Computed values

PET-OMat-S (machine-learned potential) predicts that Cd5PbS6 in Cm has a G_VRH of 11.74 GPa, an isotropic Young's modulus in the Voigt–Reuss–Hill (VRH) scheme of 32.58 GPa, a Poisson's ratio from the Hill-averaged bulk and shear moduli of 0.388, a longitudinal sound speed in the polycrystalline material of 3.649 km s⁻¹, a transverse elastic wave velocity in the polycrystal of 1.562 km s⁻¹ and a θ_D^el of 173.8 K.

DFT-r2SCAN predicts that a freestanding sheet of SnSSe (uniaxially strained by +2.4% along a shortest lattice vector, transverse dimensions unchanged) (remark: doubtful) has an ionisation energy of 6.76 eV.

rVV10 predicts that tin telluride in Pnma has a theoretical density of 5.998 g cm⁻³, an average nearest-neighbour interatomic distance of 3.012 angstrom, an a-axis length of 12.57 angstrom, a unit-cell edge length b of 4.558 angstrom, a cell parameter along the c axis of 4.759 angstrom and a mean bond length between the Te site and its 3 nearest neighbours of 3.046 angstrom. When SnTe (Fm-3m) is measured, the density is 6.48 g/cm³.

r2SCAN+rVV10 predicts that A15 niobium-germanium in Pm-3n has a near-Fermi-level density of states (DOS, window half-width ≈ 0.2 eV) of 1.306 states/eV per atom.

PBE+D3 predicts that PbSi3C4 in P-43m (remark: doubtful: it includes the strain energy of another functional's geometry) has a formation energy of 0.29 eV atom⁻¹.

PET-OMat-S (machine-learned potential) predicts that Fe3Ni3C2 in C2 has a lowest zone-center optical phonon frequency (negative if imaginary) of 134.3 cm-1.

DFT-PBEsol predicts that Na2MoO3 in C2/m has a calculated energy gap of 0.00 eV.

DFT-PBEsol predicts that NaBiTi2O6 in P4mm has a V/N of 12.2 Å3/atom.

rev-vdW-DF2 predicts that K2Pb2PSb in P3m1 has a compression modulus of 21 GPa.

DFT-PBE predicts that Sc6InAlN8 in Pmmm has a maximum first-shell Al–neighbour separation r_max of 2.180 angstrom.

DFT-PBE predicts that MgRuO3 in Pnma has a magnetic moment of 0.02 μ_B/atom.

PET-OMat-S (machine-learned potential) predicts that ordered In0.5Sc0.5N in P3m1 has a V/N of 15.2 Å3/atom.

PET-OMat-S (machine-learned potential) predicts that BaIr2B2 in I4/mmm has a V/N of 18.3 Å3/atom.

DFT-PBE gives TaCoRe in P3m1 a theoretical density of 15.82 g cm⁻³, an average nearest-neighbour interatomic distance of 2.679 angstrom, an a-axis length of 4.387 angstrom, a cell parameter along the c axis of 2.684 angstrom and a mean bond length between the Re site and its 8 nearest neighbours of 2.687 angstrom.

DFT-PBEsol predicts that CuZn2As2O8 in P-1 has a maximum atom-resolved spin moment of 0.596 Bohr magnetons.

DFT-PBEsol gives WTiSi2 in R-3m a formation energy of -0.03 eV atom⁻¹.

DFT-PBEsol gives Na5H7Se4O18 in P-1 ((010)-plane biaxial strain: +2.4%) an E(ε) − E(0) of 1.682 meV/atom and an average in-plane stress (σ_xx + σ_yy)/2 (tensile > 0) of 1.180 GPa.

GFN1-xTB (tight binding) predicts that Pd in Fm-3m has a V/N of 15.8 Å3/atom. Experiment gives Pd (Fm-3m) a volume of 14.71 Å³/atom (diffraction).

r2SCAN+rVV10 predicts that NbMoS4 in P-6m2 has a formation energy of -1.13 eV atom⁻¹.

DFT (LDA) gives Zn2SnGeO6 in R3 a formation energy of -1.90 eV atom⁻¹.

DFT-PBEsol predicts that BaHg2Si2Se7 in Pc ((001)-plane biaxial strain: +3%, cell clamped out of plane) has a calculated energy gap of 1.06 eV.

DFT-PBEsol gives TiSi3O8 in C2/m (at the lattice parameters of GeSi3O8) a lowest zone-center optical phonon frequency (negative if imaginary) of 131.3 cm-1, an ε_∞ (isotropic average) of 4.530 and a static refractive index n(0) averaged over directions of 2.128.

DFT-r2SCAN predicts that Cd3ZnSe4 in Pm has a hole effective mass m_h* harmonically averaged over directions of 0.297 m0.

PBE+D3(BJ) gives ZrPtS4 in P2/m a calculated lowest direct bandgap of 0.817 eV.

DFT-PBE gives VSe in Cmcm a maximum atom-resolved spin moment of 2.758 Bohr magnetons.

DFT-PBE gives ordered In0.25Ga0.75As in R3m a theoretical density of 5.141 g cm⁻³, an average nearest-neighbour interatomic distance of 2.506 angstrom, an a-axis length of 4.143 angstrom, a cell parameter along the c axis of 40.65 angstrom and a mean bond length between the As site and its 4 nearest neighbours of 2.540 angstrom.

r2SCAN+rVV10 predicts that a freestanding sheet of ordered PbSe0.5Te0.5 has a CBM depth below vacuum of 3.32 eV.

DFT (LDA) gives ordered Mg0.6Cd0.4O in Immm ((001)-plane biaxial strain: +2%) an electron band mass of 0.24 m0.

DFT-PBE gives MoRu in P4/mmm a V/N of 14.8 Å3/atom.

rev-vdW-DF2 predicts that TaMoSe3Te in P3m1 (remark: doubtful) has a maximum atom-resolved spin moment of 0.158 Bohr magnetons.

PET-OMat-S (machine-learned potential) predicts that AgCu5AlSn in R3m has a lowest zone-center optical phonon frequency (negative if imaginary) of 51.90 cm-1.

DFT-PBE gives ordered InP0.5As0.5 in P-4m2 (under 4 GPa) a lowest zone-center optical phonon frequency (negative if imaginary) of 52.51 cm-1.